Computed values

evGW0 run on La₂ZnO₄ (I4/mmm) finished: calculated energy gap = 2.7 eV
HSE06 run on Dy₄B₇N₇Cl₁₂ (P3) (remark: 4f levels left out) finished: calculated energy gap = 3.6 eV
r²SCAN run on CaYNiH₅ (P2₁/m) finished: calculated energy gap = 0.7 eV
DD-r2SCANH with spin-orbit coupling run on LiYSe₂ (R3̄m) finished: calculated energy gap = 2.7 eV
HSE06 run on PbO (P4/nmm) finished: calculated energy gap = 2.0 eV; vs observed: band gap 1.9 eV (tetragonal, indirect)
HSE06 run on KNa₂BAs₂ (I4/mmm) finished: calculated energy gap = 2.1 eV
r2SCAN+rVV10 run on Cs2NiO2 (I4/mmm) finished: calculated energy gap = 2.1 eV
HSE06 run on TeO₃ (Pnma) finished: calculated energy gap = 2.9 eV; vs observed: TeO3 (VF3-type rhombohedral (phase I, beta-TeO3), R-3c): band gap 3.25 eV (powder)
QSGW run on LiMgH₃ (R3c) finished: calculated energy gap = 7.7 eV
HSE06 run on K₂TiWO₆ (R3m) finished: calculated energy gap = 3.5 eV
HSE06 run on CsAc₂CuTeS₃ (Cmcm) finished: calculated energy gap = 2.5 eV
HSE06 run on LiBiOBr2 (P4/nmm) finished: calculated energy gap = 3.1 eV